{"formula": "Nb₂Cr₂CN", "sg": "P4mm", "case": "(110) slab, 8.5-Å-thick slab", "xc": "PET-OMat-S (machine-learned potential)", "surface energy [J/m²]": 1.57}
{"formula": "CoNi₂Si₆", "sg": "P3̄m1", "case": "(101̄0) slab, 6.5-Å-thick slab", "xc": "GGA-PBEsol", "density of states within about 0.2 eV of the Fermi level [states/eV per atom]": 0.518}
{"formula": "ordered Mg₀.₂Cd₀.₈O", "sg": "Cm", "xc": "PBE+D3(BJ)", "remark": "doubtful: it includes the strain energy of another functional's geometry", "energy of formation [eV per atom]": -1.31}
{"formula": "ordered Ga₀.₇₅Al₀.₂₅P₀.₅As₀.₅", "sg": "P3m1", "case": "neutral native aluminum interstitial, supercell of 32 atoms", "xc": "GGA-PBEsol", "largest shift of a host atom [Å]": 2.526}
{"formula": "NaBiSSe", "sg": "R3m", "case": "(112̄0) slab, 8.2-Å-thick slab", "xc": "GGA-PBEsol", "electron affinity [eV]": 3.18}
{"formula": "Mn₃Sn", "sg": "P6₃/mmc", "xc": "GGA-PBEsol", "lattice constant a [Å]": 5.367, "lattice constant c [Å]": 4.248, "density [g/cm³]": 8.886, "mean distance to the nearest neighbour [Å]": 2.494, "shortest distance between two atoms [Å]": 2.429}
{"formula": "MoN", "sg": "P6₃/mmc", "case": "(112̄0) slab, 4.2-Å-thick slab", "xc": "GGA-PBEsol", "surface energy [J/m²]": 2.68}
{"formula": "ScIn3Ga2N6", "sg": "Cm", "xc": "GGA-PBEsol", "mean electron mass [electron masses]": 0.13}
{"formula": "LaY₂H₆F₃", "sg": "R3̄m", "xc": "revPBE", "theoretical band gap [eV]": 1.83}
{"formula": "ZnTe", "sg": "I-4m2", "case": "neutral Te-on-Zn antisite, under -1% of biaxial strain in the (001) plane, 32-atom cell", "xc": "PBE0", "theoretical widest gap near the Fermi level [eV]": 2.517, "theoretical gap between filled and empty levels [eV]": 2.517, "expt.": "undoped ZnTe (F-43m): band gap 2.26 eV (298 K)"}
{"formula": "α-cristobalite GeO₂", "sg": "P4₁2₁2", "case": "(100) slab, 7.5-Å-thick slab", "xc": "GGA-PBEsol", "electron affinity [eV]": 4.87}
{"formula": "CuPt-ordered In2PAs", "sg": "R3m", "case": "(11-20) surface, 6.3 Å film", "xc": "GGA-PBEsol", "ionization potential [eV]": 5.06}
{"formula": "gallite (CuGaS₂)", "case": "(110) slab, 5.7-Å-thick slab", "xc": "GGA-PBE", "surface energy [J/m²]": 0.41}
{"formula": "D019 Mg₀.₂₅Cd₀.₇₅", "sg": "P6₃/mmc", "case": "silver incorporated on the cadmium sublattice, 1 of 18 replaced", "xc": "PET-OMat-S (machine-learned potential)", "substitution energy [eV]": -0.18}
{"formula": "AlN", "sg": "F4̄3m", "case": "(110) slab, 4.6-Å-thick slab", "xc": "r2SCAN+rVV10", "ionization potential [eV]": 5.33, "expt.": "AlN (P63mc): ionisation energy 9.5 eV (air-exposed epitaxial film, unchanged after sputter and anneal, synchrotron ARUPS)"}
{"formula": "Ga₂CO", "sg": "R3m", "case": "(112̄0) slab, 9.9-Å-thick slab", "xc": "r²SCAN", "remark": "doubtful: the cells may differ in a second way, such as a distortion that only some of them made, so their differences needn't come from the stated change", "surface energy [J/m²]": 1.21}
{"formula": "Na3Li3Cl4I2", "sg": "P2/m", "case": "neutral Cl vacancy (site 2 of 2), 24-atom cell, from the pure elements", "xc": "PET-OMat-S+D3(BJ) (machine-learned potential)", "defect formation energy [eV]": 4.94}
{"formula": "Co3Fe", "sg": "Pm-3m", "case": "(111) surface, 4.0 Å film", "xc": "LDA (VWN)", "density of states within about 0.2 eV of the Fermi level [states/eV per atom]": 1.387, "spin polarisation near the Fermi level [%]": -65.65, "largest spin moment on one atom [μB]": 2.620}
{"formula": "BiSb3Se6", "sg": "R3m", "xc": "PBE+D3(BJ)", "energy of formation [eV per atom]": -0.30}
{"formula": "RuCoCu2", "sg": "P3m1", "case": "(11-20) surface, 7.7 Å film", "xc": "r²SCAN", "remark": "doubtful", "work function [eV]": 4.35}
{"formula": "BaZrAl₄SiGe₃", "sg": "Pm", "xc": "GGA-PBE", "energy of formation [eV per atom]": -0.22}
{"formula": "NiCo₂SiGe", "sg": "P3m1", "case": "(112̄0) slab, 7.6-Å-thick slab", "xc": "rSCAN", "work function [eV]": 4.94}
{"formula": "ordered Ge₀.₅Si₀.₅C", "sg": "P3m1", "case": "neutral carbon monovacancy (next to 4 Ge), 32-atom supercell at -1% equibiaxial strain parallel to (0001), pure elements as reservoirs", "xc": "r²SCAN", "remark": "doubtful: it includes the strain energy of another functional's geometry", "defect formation energy [eV]": 2.23}
{"formula": "NbW₃Se₈", "sg": "Pmm2", "xc": "PBE+D3(BJ)", "energy of formation [eV per atom]": -0.62}
{"formula": "CoFe", "sg": "P-6m2", "case": "(11-20) surface, 4.9 Å film", "xc": "GGA-PBE", "remark": "doubtful", "surface energy [J/m²]": 3.30}
{"formula": "TlGaSeTe", "sg": "R3m", "case": "isolated sheet, 1L", "xc": "PBEsol+D3", "remark": "doubtful", "ionization potential [eV]": 5.17}
{"formula": "SiC", "sg": "R3̄m", "xc": "r²SCAN", "volume [Å³ per atom]": 11.0, "expt.": "SiC (R3m): volume 10.33 Å³/atom (diffraction)"}
{"formula": "ferroelectric orthorhombic ZrO₂", "xc": "RPBE", "theoretical smallest direct gap [eV]": 3.912, "expt.": "ZrO2 (monoclinic, P21/c): smallest direct gap 5.3 eV (electron energy loss spectroscopy)"}
{"formula": "ordered W₀.₅Mo₀.₅O₃", "sg": "P4/nmm", "case": "tantalum incorporated on the molybdenum sublattice, 1 of 4 replaced", "xc": "GGA-PBE", "substitution energy [eV]": -1.40}
{"formula": "ZrTiO4", "sg": "P2/c", "case": "(001) surface, 5.1 Å film", "xc": "GGA-PBEsol", "mean distance to the nearest neighbour [Å]": 1.937, "distance between the film's outermost nuclei [Å]": 3.501, "shortest distance between two atoms [Å]": 1.900}
{"formula": "HfMoSi", "sg": "Pnma", "xc": "GGA-PBE", "energy of formation [eV per atom]": -0.70}
{"formula": "ordered In₀.₂₅Ga₀.₂₅Al₀.₅Sb", "sg": "I4̄2m", "xc": "LDA", "energy of formation [eV per atom]": -0.16}